Simulation summary

formula & symmetry & case & theory & remark & result & experiment \\
\hline
wurtzite ZnS & - & - & HSE06 & - & mean atomic volume 19.9 Å3/atom & volume 19.81 Å³/atom (diffraction) \\
Pt4Cu3AgBi8 & P-3m1 & - & PET-MAD-S 1.6 (machine-learned potential) & - & mean atomic volume 22.8 Å3/atom & - \\
Au$_{7}$Ca & #225 & neutral vacancy on the gold sublattice (next to 10 Au and 2 Ca), 32 atoms/cell & r²SCAN+SOC & - & density of states N(E) averaged over approximately E$_{F}$ ± 0.4 eV 0.334 states/eV per atom & - \\
Ti$_{5}$Si$_{3}$ & #193 & vanadium-on-silicon substitution, on 1 of 12 sublattice sites & r2SCAN & - & lattice parameter a 7.457 Å; lattice constant c 5.127 Å; average nearest-neighbor distance at the 11-coordinate dopant site 2.689 Å; volumetric strain based on volume per atom 0.590 % & - \\
GaIn$_{3}$Pt$_{2}$Ca$_{2}$ & #8 & yttrium-on-calcium substitution (next to 3 Ga, 7 In and 3 Pt), on 1 of 8 sublattice sites & PBEsol & - & density of states N(E) averaged over approximately E$_{F}$ ± 0.4 eV 0.421 states/eV per atom & - \\
CuScCaSe$_{3}$ & #11 & (001) facet, 16.9 Å thick film & r2SCAN & - & calculated bandgap 0.64 eV & - \\
Y5PtZn4 & P4/mmm & (110) surface, 5.0 Å film & LDA & doubtful: it includes the strain energy of another functional's geometry & surface energy per unit area 1.47 J m-2 & - \\
BiCaO$_{2}$Cl & #11 & (010) facet, 4.1 Å thick film & vdW-DF3-opt1 & - & EA 3.20 eV & - \\
ZrTaC2 & Pmmn & (010) surface, 4.6 Å film & r²SCAN+rVV10 & - & density of states N(E) averaged over approximately E$_{F}$ ± 0.2 eV 0.382 states/eV per atom & - \\
Ni$_{4}$CoFe & #25 & (110) facet, 4.0 Å thick film & SOGGA & - & magnetic moment 1.26 Bohr magnetons per atom & - \\
AgCo$_{2}$Ru & #156 & neutral nitrogen interstitial defect, 36 atoms/cell & HSE06 & - & total spin magnetic moment of the cell 43.7 Bohr magnetons; largest atomic spin magnetic moment 2.200 Bohr magnetons & - \\
WTl$_{2}$Br$_{6}$ & #87 & - & r2SCAN & - & density of states N(E) averaged over approximately E$_{F}$ ± 0.2 eV 1.191 states/eV per atom & - \\
Zn$_{2}$AuY$_{3}$ & #164 & - & BEEF-vdW & - & density of states N(E) averaged over approximately E$_{F}$ ± 0.4 eV 0.874 states/eV per atom & - \\
IrSc$_{3}$O & #167 & (10$\bar{1}$0) facet, 7.0 Å thick film & PBEsol & - & surface energy per unit area 1.46 J m-2 & - \\
VFeCoGa & F-43m & Ge substituting for Ga, 12.5% Ge & r2SCAN & doubtful & lattice parameter a 5.733 Å; average nearest-neighbor distance at the 8-coordinate dopant site 2.494 Å; volumetric strain based on volume per atom 1.385 % & - \\
Ag$_{2}$Pd$_{5}$Zr & #139 & neutral palladium-on-silver antisite defect, 32 atoms/cell & SG4 & - & density of states N(E) averaged over approximately E$_{F}$ ± 0.4 eV 0.393 states/eV per atom & - \\
LiOH & #129 & - & HSE06+D3 & - & calculated width of the largest electronic gap close to E$_{F}$ 6.211 eV; calculated energy separation between the highest filled and lowest empty states 6.211 eV & - \\
Ga$_{3}$FeLa$_{3}$Ge$_{2}$ & #157 & neutral interstitial lanthanum, 27 atoms/cell & HSE06 & - & density of states N(E) averaged over approximately E$_{F}$ ± 0.4 eV 0.372 states/eV per atom & - \\
NiMoNb$_{2}$Ti$_{2}$ & #99 & - & rVV10 & doubtful: it includes the strain energy of another functional's geometry & mixing enthalpy with respect to P4/mmm Ti$_{4}$MoNi and P4/mmm Nb$_{4}$MoNi -17.28 meV/atom & - \\
Bi$_{4}$BaO$_{6}$Br$_{2}$ & #139 & neutral vacancy on the bismuth sublattice (site 2 of 2), 26 atoms/cell & HSE06+D3(BJ) & - & density of states N(E) averaged over approximately E$_{F}$ ± 0.4 eV 0.110 states/eV per atom & - \\
RbCl & #160 & barium-on-rubidium substitution (site 1 of 2), on 1 of 14 sublattice sites & r2SCAN & - & lattice parameter a 4.612 Å; lattice constant c 24.14 Å; average nearest-neighbor distance at the 6-coordinate dopant site 3.102 Å; volumetric strain based on volume per atom 2.643 % & - \\
Al$_{5}$Ga$_{2}$N$_{7}$ & #44 & carbon-on-nitrogen substitution (site 2 of 4), with 2.86% carbon & HISS & doubtful & calculated width of the largest electronic gap close to E$_{F}$ 2.519 eV & - \\
SnAg$_{2}$ & - & (100) surface slab, ~7 Å thick & HSE06 & - & calculated bandgap 0.00 eV & - \\
Ag3PSe4 & Pmn21 & (100) surface, 11.8 Å film & HSE06 & - & IP 5.95 eV & - \\
rutile VO$_{2}$ & - & (101) facet, 9.5 Å thick film & HSE03 & - & largest atomic spin magnetic moment 1.289 Bohr magnetons & - \\
Zn$_{3}$Rb$_{2}$O$_{4}$ & #15 & neutral vacancy on the zinc sublattice (site 1 of 2), pure-element reservoirs, 36-atom supercell & PBEsol & - & defect formation energy 4.14 eV & - \\
Sc$_{5}$RbSe$_{8}$ & #12 & - & M06-HF & - & calculated bandgap 6.87 eV & - \\
CaKCl$_{3}$ & #63 & strontium-on-calcium substitution, on 1 of 6 sublattice sites & PBEsol & - & substitutional energy -0.05 eV & - \\
ordered GeS$_{0.25}$Se$_{0.75}$ & #4 & - & HSE06 & - & calculated width of the largest electronic gap close to E$_{F}$ 1.493 eV; calculated energy separation between the highest filled and lowest empty states 1.493 eV & GeS0.25Se0.75 (alloy, Pnma): band gap 1.27 eV (nanostructure, diffuse reflectance) \\
K4AgAuBr10 & P4mm & - & HSE06 & - & calculated bandgap 0.64 eV & - \\
CrNaSe$_{2}$ & #160 & chlorine-on-selenium substitution (site 2 of 2), on 1 of 14 sublattice sites & optB88-vdW & - & total spin magnetic moment of the cell 22 Bohr magnetons; largest atomic spin magnetic moment 3.400 Bohr magnetons & - \\
Zn$_{4}$Cu$_{2}$Mg & #166 & (10$\bar{1}$1) facet, 10.8 Å thick film & MACE-MPA-0 (machine-learned potential) & doubtful: the cells may differ in a second way, such as a distortion that only some of them made, so their differences needn't come from the stated change & surface energy per unit area 0.81 J m-2 & - \\